Calculated properties

GFN1-xTB (tight binding) gives MoWS$_2$Se$_2$ (Pm) a hole mass (harmonic mean over directions) of 0.997 m_e. DFT (LDA) predicts that NaO4I (I41/a) (+2.4% uniaxial strain along [110]) has a volume of 12.9 Å³ per atom. In experiments on unstrained NaO4I (I41/a), the volume is 14.18 Å³/atom (diffraction). rev-vdW-DF2 gives AlGaInP$_3$ (Cm) ((100)-plane biaxial strain: +1.6%) a hole mass (harmonic mean over directions) of 0.229 m_e. DFT-PBEsol gives AlInPAs (Pmm2) (remark: doubtful) a mean electronic relative permittivity of 10.63 and a long-wavelength refractive index (mean over directions) of 3.261. HSEsol predicts that ZnSn$_2$MgO$_4$ (P4/nmm) (at 3 GPa) has a computed smallest direct gap of 2.023 eV. mBJ predicts that HgCaOS (P6$_3$mc) ((0001)-plane biaxial strain: -1.6%) has a computed smallest direct gap of 2.010 eV. DFT-PBEsol gives HfMoCN (Pm) (+1% biaxial strain in the (001) plane) a lattice constant a of 5.314 Å, a lattice constant b of 5.869 Å, a lattice constant c of 5.255 Å, a density of 10.57 g/cm³, a mean distance to the nearest neighbour of 2.086 Å and a shortest distance from Hf to its first shell of neighbours of 2.091 Å. r²SCAN+D3(BJ) predicts that PtTe$_2$ (P$\bar{3}$m1) has a density of states within about 0.2 eV of the Fermi level of 0.393 states/eV per atom and a mean Fermi velocity of 5.549 10⁵ m/s. revPBE predicts that B2 MoW (CsCl-type before relaxation) has a bulk modulus of 284 GPa. DFT-r2SCAN gives Al2AsN (P4/mmm) (-3% uniaxial strain along [100]) (remark: without LO-TO splitting) a top optical phonon of 481 cm⁻¹. MACE-MPA-0 (machine-learned potential) gives In2GaAlO6 (R3) (-0.75% axial strain in the [1-100] direction) a volume of 11.0 Å³ per atom. WC predicts that Au$_2$La (P6/mmm) has an energy of formation of -0.78 eV per atom. DFT-PBE gives L10 FeNi (P4/mmm) (-3% uniaxial strain along [110], other dimensions held) a computed band gap of 0.00 eV. PW91 gives FeBiO$_3$ (R3c) (remark: not the ground state) a computed band gap of 0.00 eV. DFT-PBEsol gives NbAu$_3$S$_2$Te$_2$ (Cmm2) (remark: doubtful) a lattice constant a of 7.836 Å and a mean distance from the Au site to its 2 nearest neighbours of 2.449 Å. DFT-PBEsol predicts that TaYBa$_2$O$_6$ (P4/mmm) (ε = +2% along [110], all other strain components zero) has a mean electron mass of 0.63 electron masses.